{"compound": "tetragonal SrTiO3", "system": "-3% biaxial strain parallel to (001), zero out-of-plane strain", "lab value": "unstrained SrTiO3 (I4/mcm): electron mass = 1.5 m_e (single crystal, quantum oscillations)", "method": "PBE", "remark": "doubtful", "electron effective mass [m_0]": 0.67}
{"compound": "TaWS4", "system": "sheet, on the lattice of TaWSe4", "method": "PBEsol", "work function Φ [eV]": 6.01}
{"compound": "BiRuAl2O6", "space_group": "R3", "method": "PET-OMat-S (machine-learned potential)", "lowest zone-centre optic mode frequency (negative when imaginary) [cm⁻¹]": 126.8}
{"compound": "Ni4P3S5", "space_group": "R3", "method": "PBEsol", "volume [Å^3/atom]": 13.7}